Calculated properties

With HSE06, we obtain for a neutral gallium vacancy (VGa) in a sheet of RhGaSe3 (calculated in a cell of 20 atoms) a calculated widest gap near the Fermi level of 0.535 eV, a calculated gap between filled and empty levels of 0.074 eV, a net spin moment of the cell of 1 μB and a largest spin moment on one atom of 0.396 μB.

Calculations on α-B in R-3m with PBEsol+SOC yield a calculated widest gap near the Fermi level of 1.422 eV and a calculated gap between filled and empty levels of 1.422 eV. As measured, B (phase not stated) has a band gap of 1.55 eV (298 K).

Calculations on a neutral selenium vacancy (VSe) (site 1 of 5) in ordered Hf0.2Zr0.8Se2 in C2/m (calculated in a cell of 30 atoms) with HSE06+D3(BJ) yield a calculated widest gap near the Fermi level of 0.763 eV and a calculated gap between filled and empty levels of 0.000 eV.

Calculations on chalcopyrite ZnSiP2 in I-42d with HSE06 yield a calculated widest gap near the Fermi level of 2.006 eV and a calculated gap between filled and empty levels of 2.006 eV. Measurements on it find a band gap of 2.1 eV (chalcopyrite).

Calculations on a selenium dopant on an arsenic site (SeAs) in Ga3PAsSb in P-4m2 (1-in-4 replacement) with HSE06 yield a calculated widest gap near the Fermi level of 0.713 eV and a calculated gap between filled and empty levels of 0.000 eV.

Calculations on ordered Cd0.75Zn0.25S in P3m1 with HSE06 yield a calculated widest gap near the Fermi level of 2.270 eV and a calculated gap between filled and empty levels of 2.270 eV.

With HSE12s, we obtain for Mo3Te4 in R-3 a calculated widest gap near the Fermi level of 1.094 eV. As measured, Mo3Te4 (R-3) has a band gap of 0 eV (hR15, a metal, no gap).

With HSE06, we obtain for Ba2LaRuO6 in P-1 (remark: not the ground state) a calculated widest gap near the Fermi level of 2.229 eV, a calculated gap between filled and empty levels of 2.229 eV and a largest spin moment on one atom of 1.904 μB. In the lab, it shows an ordered moment of 1.96 μB (powder, for Ru, neutron diffraction).

With DD-r2SCANH, we obtain for Cd substituting for Zn (site 1 of 3) in HgZnTe2 in P1 (1 in 6) a calculated widest gap near the Fermi level of 0.873 eV and a calculated gap between filled and empty levels of 0.873 eV.

With r2SCAN, we obtain for W8SiSe15 in P3m1 a calculated widest gap near the Fermi level of 0.294 eV and a calculated gap between filled and empty levels of 0.294 eV.

Calculations on Si substituting for P in AlPSe3 in C2/m (1 in 6) with rVV10 yield a calculated widest gap near the Fermi level of 0.310 eV and a calculated gap between filled and empty levels of 0.000 eV.

With r2SCAN, we obtain for an antimony dopant on a tellurium site (SbTe) in MnTe in I-4m2 (1-in-16 replacement) (remark: doubtful: the cells may be in different spin or electronic states, so their differences needn't come from the stated change) a calculated widest gap near the Fermi level of 1.531 eV and a calculated gap between filled and empty levels of 0.000 eV. As measured, undoped MnTe (hexagonal, P63/mmc) has an optical gap of 1.25 eV (300 K, optical absorption and reflection).